ordered Ga0.75Al0.25P0.25As0.75 (space group Cm)
functional: GGA-PBE
lattice parameter a: 13.33 angstrom
cell length b: 4.020 angstrom
c-axis lattice parameter: 6.961 angstrom
mass per unit volume: 4.449 g cm⁻³
avg. NN distance rNN: 2.437 angstrom
lattice angle β of the conventional cell: 100.0 deg

NiFeAs8 (space group C2/c)
functional: GGA-PBE
magnetic moment per atom: 0.00 μB per atom

PdPtGe2 (space group P21)
functional: GGA-PBE
DOS within ~0.2 eV of EF: 0.296 states/eV per atom

GeSiN2O (space group P21), -2.4% biaxial strain in the (001) plane
functional: GGA-PBE
cell volume per atom: 12.7 A^3/atom

HfWV2N4 (space group P3m1)
functional: PET-OMat-S (machine-learned potential)
formation energy from the elements: -0.99 eV/atom

Rb2EuTl7 (space group Cmcm)
functional: PBE+U
lattice parameter a: 5.326 angstrom
cell length b: 12.71 angstrom
c-axis lattice parameter: 21.40 angstrom

tetragonal AuCsI3, -2.4% biaxial strain in the (100) plane
functional: GGA-PBE
strain energy Es: 2.552 meV/atom
average in-plane stress (tensile positive): -0.393 GPa

HfSi3C2Ge2 (space group Amm2), at 10 GPa
functional: GGA-PBEsol
cell volume per atom: 15.0 A^3/atom

Ca2P (space group R-3m), -1.5% biaxial strain in the (0001) plane
functional: LAK
DOS within ~0.2 eV of EF: 0.425 states/eV per atom
average Fermi velocity: 3.983 10⁵ m/s

AgLiSb2F12 (space group R-3m)
functional: HSE06@PBE
computed Eg^dir: 3.849 eV

Ge2SbAsTe5 (space group P3m1)
functional: HSE06@PBE
remark: doubtful: the step to a band edge, which was taken from another method's bands, may not hold here
computed Eg^dir: 0.451 eV

GeSSe (space group P-3m1)
functional: PBE+D3(BJ)
mass per unit volume: 4.879 g cm⁻³
avg. NN distance rNN: 2.495 angstrom
lattice parameter a: 3.502 angstrom
c-axis lattice parameter: 11.77 angstrom
mean distance between the germanium site and the 6 closest atoms: 2.495 angstrom
observed: GeSSe (α): density 4 g/cm³

rock-salt PbTe (space group Fm-3m), at 6 GPa
functional: GFN1-xTB (tight binding)
cell volume per atom: 28.5 A^3/atom
observed: PbTe (Fm-3m) at ambient pressure: volume 33.90 Å³/atom (diffraction)

La2ScAlO6 (space group P4/mmm), on the lattice of La2GaAlO6
functional: GGA-PBEsol
computed Eg^dir: 2.846 eV

Sn3CuAu2 (space group Cm)
functional: GGA-PBEsol
computed band-gap energy: 0.00 eV

ordered Ge0.125Si0.875 (space group I-42m)
functional: HSE06@PBE
computed band-gap energy: 1.06 eV

Fe6LuGe3Si3 (space group P-6m2), +0.8% uniaxial strain along [0001]
functional: GGA-PBEsol
cell volume per atom: 12.7 A^3/atom

ordered Ca0.5Sr0.5ZrO3 (space group P4/mmm)
functional: GGA-PBE
formation energy from the elements: -3.19 eV/atom

ordered Mg0.5Zn0.5Te (space group P3m1)
functional: GGA-PBEsol
computed band-gap energy: 1.28 eV

ordered In0.5Ga0.5P0.5As0.5 (space group P3m1), -1% uniaxial strain along [0001]
functional: PET-OMat-S (machine-learned potential)
remark: without LO-TO splitting
maximum zone-center phonon frequency (no LO-TO splitting): 327 cm⁻¹

Be3HgS3Se (space group P3m1)
functional: GGA-PBE
elastic stiffness constant C33: 182.4 GPa
elastic stiffness constant C44: 21.04 GPa
Poisson's ratio (Voigt–Reuss–Hill average): 0.303
polycrystalline P-wave velocity: 4.966 km s⁻¹
transverse acoustic velocity vT in polycrystalline form: 2.640 km s⁻¹
Debye temperature (elastic): 336.8 K

Sr2MnO4 (space group I4/mmm)
functional: GGA-PBE
largest single-site spin moment (m_max): 2.621 μ_B
observed: ordered moment 2.42 μB (K2NiF4 type, for Mn, along c, neutron diffraction)

AlMg7 (space group P-6m2)
functional: GGA-PBE
remark: doubtful: it includes the strain energy of another functional's geometry
formation energy from the elements: 0.02 eV/atom

MgKP (space group P4/nmm)
functional: PW91
formation energy from the elements: -0.75 eV/atom

ordered RuGe0.25Si0.75 (space group R3), -2.4% uniaxial strain along [0001]
functional: r²SCAN
average strain perpendicular to the loading direction: 0.581 %

VTi2NbS8 (space group P2/m)
functional: r²SCAN
magnetic moment per atom: 0.15 μB per atom

CuBiSeO (space group P4/nmm), at 2.5 GPa
functional: DFT-LDA
remark: without LO-TO splitting
maximum zone-center phonon frequency (no LO-TO splitting): 442 cm⁻¹

C54 TiGe2, -2.25% biaxial strain in the (001) plane, other dimensions held
functional: DFT-LDA
computed band-gap energy: 0.00 eV
observed: unstrained TiGe2 (Fddd): band gap 0 eV (metallic, no gap)

CO2 (space group P3221)
functional: GW (G₀W₀@PBE)
computed Eg^dir: 9.312 eV

rutile SnO2 (space group P42/mnm)
functional: GGA-PBEsol
computed Eg^dir: 0.876 eV
observed: band gap 3.6 eV (300 K, optical)

MoSb (space group P-6m2)
functional: DFT-LDA
DOS within ~0.2 eV of EF: 0.484 states/eV per atom
average Fermi velocity: 5.212 10⁵ m/s

NbGaCS (space group R3m)
functional: optB88-vdW
remark: doubtful: it includes the strain energy of another functional's geometry
formation energy from the elements: -0.36 eV/atom